Q: What does HSE06 hybrid DFT give for Y2SiMoO8 [I-4]?
A: The calculated energy band gap is 3.86 eV.

Q: What does r2SCAN meta-GGA give for Ag2ZnSiO4 [Pc] (-1.5% (001) biaxial strain)?
A: The V/N is 12.8 Å³ per atom.
Experimentally, unstrained Ag2ZnSiO4 (Pc) has a volume of 12.98 Å³/atom (diffraction).

Q: What does HSE06 hybrid DFT give for Ba6S5Te [C2/m]?
A: The calculated minimum direct band gap is 2.964 eV.

Task: estimate the r²SCAN+rVV10 result for Cd2MnCl6 [P-31m].
Answer: E_f -1.51 eV atom⁻¹

Q: What does r²SCAN+D3(BJ)-ATM give for ordered Na0.5Li0.5O [P-6m2]?
A: The mean clamped-ion dielectric constant is 2.623, the n_avg (long-wavelength limit, mean over directions) is 1.619 and the linear birefringence (e-ray index minus o-ray index) is 0.278.

Q: What does HISS give for ordered In0.75Al0.25N [R3m]?
A: The V/N is 13.9 Å³ per atom.

Q: What does r2SCAN meta-GGA give for Ca4PoTe3 [Pm-3m]?
A: The E_f is -1.85 eV atom⁻¹.

Q: What does PET-OMat-S (machine-learned potential) give for Al3PAsSb [P3m1]?
A: The V/N is 24.7 Å³ per atom.